Simulation summary

crystal, space group, case, method, result, expt.
silver zinc aluminum telluride AgZn₂AlTe₄, #121, -, G0W0 from r²SCAN, calculated G0W0 band gap 2.31 eV, -
SbSe₂, #12, -, r²SCAN+D4, formation energy per atom -0.24 eV per atom, -
scandium zirconium nitride ScZr₅N₄, #12, Tl at infinite dilution, r²SCAN, Zr-site substitutional solution enthalpy of Tl 2.61 eV; Zr-site substitutional solution enthalpy of Tl at solute saturation 3.07 eV; Tl_Zr defect relaxation volume ΔV_rel 1.7 Å³, -
HfGeSe, #129, -, r²SCAN, volume 18.8 Å³/atom, volume 18.61 Å³/atom (diffraction)
zinc beryllium telluride Zn₃BeTe₄, #121, -, r²SCAN, bulk modulus K 52 GPa, -
ordered Hg₀.₆Zn₀.₄Te₀.₂Se₀.₈, #44, -, HSE06, calculated minimum direct band gap 0.27 eV; calculated E_gap with SO coupling 0.20 eV, -
titanium germanide Ti₆Ge₅, #72, (010) face, PBEsol, surface formation energy 1.73 J m-2, -
scandium selenide Sc₅Se₄, #87, -, r²SCAN, crystal density 4.29 g cm⁻³; E_hull (compound itself excluded from the hull) 121 meV per atom; cohesive energy 4.87 eV per atom; N(EF) 0.67 per eV per atom, -
LaNi2In2, I4/mmm, -, r²SCAN+rVV10, volume 20.0 Å³/atom, -
Th5GeSb4, I4/m, -, r²SCAN+rVV10, shear modulus G 40 GPa; Young's modulus E 105 GPa, -
half-Heusler HfIrSb, F-43m, -, r²SCAN, formation energy per atom -1.04 eV per atom, -
Na2ZnSnS4, I-4, -, r²SCAN+rVV10, bulk modulus K 33 GPa, -